DFT results

Formula, Space group, System, measured, Theory, Remark, Calculated band gap Eg [eV]
HgS, "P4_2/mnm, no. 136", -, HgS (α (trigonal)): band gap = 2.0 eV, HSEsol+SOC, -, 0.40
(010)-oriented La2YScO6 surface, "P2_1/c, no. 14", 8.9 Å slab, -, HSE06 hybrid DFT, -, 4.52
Ta4W4Mo3, "C2/m, no. 12", -, -, DFT (PBEsol), -, 0.00
(010)-oriented V5Ir surface, "Cmmm, no. 65", 12.5 Å slab, -, vdW-DF2, -, 0.00
ZrNi2Si, -, "(10-10) slab, thickness ≈ 10 Å, indices referred to the ordered cell, Pt substituted for the outermost Ni", -, optB88-vdW, -, 0.00
MgZnSiO4, P2/m, -, -, HSE06 hybrid DFT, -, 5.43
(001)-oriented In2HfO5 surface, "Cmcm, no. 63", 5.4 Å slab, -, HISS+SOC, -, 3.73
AlPSiS, "P3m1, no. 156", "2D slab, 3L", -, rVV10, -, 0.52
(001)-oriented AgSbS2 surface, "P2/c, no. 13", 16.2 Å slab, "bulk AgSbS2 (miargyrite, monoclinic, Cc): band gap = 1.72 eV (powder, diffuse reflectance spectroscopy)", HSE06 hybrid DFT, -, 1.52
YbBr2, "Pbcn, no. 60", -, -, HSE06 hybrid DFT, doubtful, 3.06
Cu2GaBS4, "Ama2, no. 40", -, -, HSEsol, -, 0.93
CaF2, Fm-3m, -, band gap = 11.8 eV, HSE06 hybrid DFT, -, 9.31